When ScRhPtSn [I-4m2] is calculated with mBEEF, the near-Fermi-level density of states (DOS, window half-width ≈ 0.2 eV) is 0.319 states/eV per atom and the mean Fermi velocity ⟨v_F⟩ is 3.429 10⁵ m/s. We ran SevenNet-0 (machine-learned potential) on MgIrZn [Imma] and found that its compression modulus is 105 GPa. When phosphorus at the tellurium position (P(Te)) in HfZrCTe [P63mc] (substituted fraction x = 1/8) is calculated with HSE06, the energy of substitution is -0.58 eV. We ran PBEsol on a neutral lanthanum vacancy (V(La)) in CaLa2Cu4Si4 [Immm] (33-atom supercell) and found that its near-Fermi-level density of states (DOS, window half-width ≈ 0.4 eV) is 0.480 states/eV per atom. We ran HISS on the (010) surface of Na2AuCoO4 [Amm2] (t_film = 9.0 Å) (remark: not the ground state) and found that its max. atomic spin moment m_s is 1.788 Bohr magnetons. We ran MS0 on iodine at the selenium position (I(Se)) (site 1 of 3) in MgZr4Se8 [C2/m] (substituted fraction x = 1/16) and found that its near-Fermi-level density of states (DOS, window half-width ≈ 0.4 eV) is 0.384 states/eV per atom. We ran PBEsol+D3 on Ga4GeSiO10 [P-1] and found that its calculated widest DOS gap near the Fermi level E_F is 2.788 eV and its calculated energy of the lowest unoccupied state relative to the highest occupied state is 2.788 eV. When the (11-20) surface of LiBeAs [P63mc] (t_film = 5.8 Å) is calculated with r2SCAN+D4 (remark: doubtful: it includes the strain energy of another functional's geometry), the surface energy γ is 0.96 J m-2. When TiNbMo2 [Fm-3m] is calculated with PET-MAD-S 1.6 (machine-learned potential), the formation energy per atom is -0.09 eV per atom. When the (100) surface of AuIn8Bi2 [C2/m] (8.5 Å film) is calculated with HSE06, the vacuum work function is 3.68 eV. We ran r2SCAN on a neutral Au-on-Ag antisite in Au4AgCu2 [Pbam] (28-atom cell) and found that its near-Fermi-level density of states (DOS, window half-width ≈ 0.4 eV) is 0.298 states/eV per atom. We ran r2SCAN on MnCoPt2Ni2 [P2/m] and found that its calculated E_gap is 0.00 eV. We ran rVV10 on a 2D form of Hf2VS3Se3 [Cm] (layer number N = 1) and found that its mean nearest-neighbour (NN) spacing is 2.527 angstrom, its separation of the outermost nuclei along the surface normal is 3.283 angstrom, its cell parameter a is 3.613 angstrom and its lattice parameter b is 18.86 angstrom. When the (100) surface of Ag5Cu3 [C2/m] (t_film = 13.5 Å) is calculated with HSE06, the near-Fermi-level density of states (DOS, window half-width ≈ 0.2 eV) is 0.225 states/eV per atom. When SrSnS2 [Cm] is calculated with B1WC, the calculated widest DOS gap near the Fermi level E_F is 1.089 eV and the calculated energy of the lowest unoccupied state relative to the highest occupied state is 1.089 eV. When BaYIn2 [P4/mmm] is calculated with r2SCAN, the cell parameter a is 3.982 angstrom and the c-axis length is 8.079 angstrom. When MgCd2Zn4S7 [Cm] is calculated with HSE06, the calculated widest DOS gap near the Fermi level E_F is 2.916 eV and the calculated energy of the lowest unoccupied state relative to the highest occupied state is 2.916 eV. In the lab, CuGeO3 (Pmma) shows an optical gap of 3.5 eV (roughly, at an unstated temperature, from the absorption edge). We ran HSE06+D3(BJ) on orthorhombic CuGeO3 [Pmma] (remark: not the ground state) and found that its calculated widest DOS gap near the Fermi level E_F is 3.352 eV, its calculated energy of the lowest unoccupied state relative to the highest occupied state is 3.352 eV and its max. atomic spin moment m_s is 0.775 Bohr magnetons. When the (100) surface of SrRuPF [P4/nmm] (t_film = 14.0 Å) is calculated with r2SCAN+SOC, the near-Fermi-level density of states (DOS, window half-width ≈ 0.2 eV) is 0.246 states/eV per atom. When the (100) surface of BiInSe3 [Pnma] (4.9 Å film) is calculated with HSE06, the mean nearest-neighbour (NN) spacing is 2.708 angstrom, the vertical distance between the film's topmost and bottommost nuclei is 3.409 angstrom and the minimum nearest-neighbour distance is 2.649 angstrom. When CaV2O6 [C2/m] is calculated with HSE06, the calculated widest DOS gap near the Fermi level E_F is 4.462 eV and the calculated energy of the lowest unoccupied state relative to the highest occupied state is 4.462 eV. When cadmium at the mercury position (Cd(Hg)) in Ag2HgGeSe2Te2 [C2] (substituted fraction x = 1/4) is calculated with SevenNet-0 (machine-learned potential), the energy of substitution is -0.65 eV. We ran Stillinger-Weber (force field) on Hg2SeTe [P-4m2] and found that its mean atomic volume is 30.8 Å³/atom. We ran MACE-MPA-0 (machine-learned potential) on the (10-10) surface of Mg3RhAg2 [P-3m1] (11.8 Å film) and found that its surface energy γ is 1.09 J m-2.